Calculations on a sheet of CaGeBr5Cl with LDA yield an ionization potential of 7.46 eV.
With RPBE, we obtain for Na2LiF3 (P-3m1) ((0001) plane strained biaxially by -1%) a strain-induced change in total energy of 0.797 meV per atom and a mean in-plane normal stress in the tension-positive convention of -0.982 GPa.
Calculations on Mn2SSe (C2/m) (+0.8% uniaxial strain along [001]) with PET-OMat-S (machine-learned potential) yield an atomic volume of 17.7 Å³ per atom.
Calculations on K2CuSb (Cmcm) ((001) plane strained biaxially by -1%) with TASK yield a me* of 0.51 mₑ.
With PBEsol, we obtain for Zn8Se7Te (R3m) a hole effective mass mh* harmonically averaged over directions of 0.269 mₑ.
Calculations on MgY4ScRu2 (R-3m) with PET-OMat-S (machine-learned potential) yield a C44 of 11.50 GPa, a Poisson's ratio (Voigt–Reuss–Hill average) of 0.421, a longitudinal wave velocity of the polycrystalline aggregate of 3.839 km s⁻¹, a speed of sound (shear waves, polycrystal) of 1.414 km s⁻¹ and an elastic Debye temperature θD of 168.5 K.
With LDA, we obtain for Cd4SnS3Te2 (I4mm) a formation energy of -0.41 eV per atom.
Calculations on WSnS4 (Imma) ((001) plane strained biaxially by -3%) with r2SCAN yield a density of states within about 0.4 eV of the Fermi energy of 0.382 states/eV per atom.
Calculations on Co3Ag2Cu (P3m1) ((0001) plane strained biaxially by +1.6%) with PBE yield a magnetization M of 0.82 μ_B/atom.
Calculations on Zn2HfSnO6 (R3) (+2% biaxial strain in the (0001) plane, other dimensions held) with PBE (remark: doubtful: the cells may differ in a second way, such as a distortion that only some of them made, so their differences needn't come from the stated change) yield a strain-induced change in total energy of 9.819 meV per atom and a mean in-plane normal stress in the tension-positive convention of 5.576 GPa.
With rev-vdW-DF2, we obtain for HfSnSe2Te2 (Pm) a density of states within about 0.2 eV of the Fermi energy of 0.284 states/eV per atom.
Calculations on hexagonal Li3Sb (P63/mmc) with r2SCAN yield an atomic volume of 19.7 Å³ per atom. In experiments on it, the volume is 19.88 Å³/atom (diffraction).
With PBEsol, we obtain for Ba2FeVO6 (Pmm2) an atomic volume of 12.2 Å³ per atom.
With PET-MAD-S 1.6 (machine-learned potential), we obtain for Nb2CuAl (Pmmm) ((001) plane strained biaxially by -1%) (remark: without LO-TO splitting) an ω_max(Γ) of 350 cm^-1.
With PBE, we obtain for MoCoNi2 (F-43m) a magnetization M of 0.24 μ_B/atom.
Calculations on 211 MAX phase Nb2CAl with LAK yield a density of states within about 0.2 eV of the Fermi energy of 0.350 states/eV per atom.
Calculations on Ta3Cr8Al (P3m1) with PBE yield an atomic volume of 13.6 Å³ per atom.
Calculations on Cs2PbF6 (Fm-3m) with LAK (remark: doubtful: it includes the strain energy of another functional's geometry) yield a formation energy of -2.67 eV per atom.
With PBE, we obtain for CuGaAsBr (I2_12_12_1) ([100], [010] shear strain component = +3.38%) (remark: doubtful) a shear stress σs of 1.103 GPa.
With r2SCAN, we obtain for Zr2Ti2Ge3Si5 (C2) an atomic volume of 16.0 Å³ per atom.
Calculations on MnTe (P63/mmc) with PBEsol yield a maximum local spin moment of 3.777 μ_B. In the lab, it shows an ordered moment of 5 μB (NiAs type, for Mn).
Calculations on Nb5Si3 (P63/mcm) with PBE yield a lattice parameter a of 7.565 angstrom, a cell parameter along the c axis of 5.273 angstrom, a density of 6.975 g/cm3, a mean NN distance of 2.614 angstrom, a min. Nb–1NN distance of 2.606 angstrom and a largest Nb–ligand distance in the first coordination shell of 3.280 angstrom. In experiments on it, a = 7.52, c = 5.24 Å (D8_8) and the density is 7.05 g/cm³ (hexagonal, stabilized by carbon, nitrogen and boron).
With MACE-MPA-0+D3(BJ) (machine-learned potential), we obtain for TlAlSb2 (P-4m2) (same cell size and shape as InAlSb2) a bulk elastic modulus of 60 GPa.
With r2SCAN, we obtain for BaMgHfZrO6 (I-4) a calculated Eg^dir of 4.523 eV.
With PBE, we obtain for AuInTe2 (P3m1) a density of states within about 0.2 eV of the Fermi energy of 0.227 states/eV per atom.
With PET-OMat-S (machine-learned potential), we obtain for VTaO4 (Cmmm) (-0.5% biaxial strain in the (100) plane) an atomic volume of 11.4 Å³ per atom.
With r2SCAN, we obtain for TiSi3O8 (C2/m) a calculated Eg^dir of 2.206 eV.
With LDA, we obtain for InAg3Li4S4 (P-43m) (remark: without LO-TO splitting) an ω_max(Γ) of 353 cm^-1.
With HSE06, we obtain for a 2D sheet of CrTe2 (remark: not the ground state; doubtful: this k-mesh is coarse for a metal) a work function of 5.80 eV.
With BKS (force field), we obtain for α-quartz SiO2 ((0001) plane strained biaxially by -1%) a strain-induced change in total energy of 0.755 meV per atom and a mean in-plane normal stress in the tension-positive convention of -0.969 GPa.
With SevenNet-l3i5 (machine-learned potential), we obtain for Ta2V2TiC5 (I4/mmm) an atomic volume of 10.3 Å³ per atom.
With PET-OMat-S (machine-learned potential), we obtain for Ag3Cu3In2 (Pm) an atomic volume of 16.6 Å³ per atom.